DFT results

At the r2SCAN+U level, orthorhombic BaSm2CoO5 (Imm2, no. 44) (remark: 4f levels left out) shows a calculated Eg (direct) of 2.35 eV. According to hybrid DFT (HSE06), monoclinic BiGaS3 (P21/m, no. 11) has a calculated Eg (direct) of 2.45 eV. At the hybrid DFT (HSE06) level, LaMnN3 (C2/m) shows a calculated Eg (direct) of 2.20 eV and a calculated band gap in the presence of spin-orbit coupling of 1.93 eV. At the HSE06+D3 level, CuInTeS (I212121) shows a calculated Eg (direct) of 1.01 eV, a calculated band gap in the presence of spin-orbit coupling of 0.87 eV, a crystallographic density Dx of 5.71 g/cm^3 and an E_compound − E_competing phases of 44 meV atom⁻¹. According to hybrid DFT (HSE06), YInSe3 (R3m) has a calculated Eg (direct) of 1.48 eV. According to hybrid DFT (HSE06), orthorhombic Sr2TmNbO6 (Imm2, no. 44) (remark: 4f levels left out) has a calculated Eg (direct) of 4.54 eV. At the hybrid DFT (HSE06) level, Ni3(PO4)(P2O7) (P21/c) shows a calculated Eg (direct) of 1.76 eV, a crystallographic density Dx of 3.72 g/cm^3 and an E_compound − E_competing phases of 81 meV atom⁻¹. According to hybrid DFT (HSE06), wurtzite-stannite copper cadmium germanium sulfide has a calculated Eg (direct) of 1.72 eV, a crystallographic density Dx of 4.54 g/cm^3 and an E_compound − E_competing phases of -19 meV atom⁻¹. Experiment gives Cu2CdGeS4 (Pmn21) a band gap of 2.04 eV (powder, external quantum efficiency edge) and a density of 4.6 g/cm³ (orthorhombic, from X-ray cell). At the HSE06+D3 level, Sb2Te2S (R-3m) shows a calculated Eg (direct) of 0.14 eV, a crystallographic density Dx of 6.40 g/cm^3 and an E_compound − E_competing phases of 3 meV atom⁻¹. According to hybrid DFT (HSE06), monoclinic Y4Te7 (C2/m, no. 12) has a calculated Eg (direct) of 1.21 eV and a calculated band gap in the presence of spin-orbit coupling of 0.87 eV. At the hybrid DFT (HSE06) level, trigonal BaMg2P2 (P-3m1, no. 164) shows a calculated Eg (direct) of 2.50 eV. According to r2SCANh, rhombohedral La2CoGaO6 (R-3, no. 148) has a calculated Eg (direct) of 2.98 eV, a crystallographic density Dx of 7.41 g/cm^3 and an E_compound − E_competing phases of -9 meV atom⁻¹.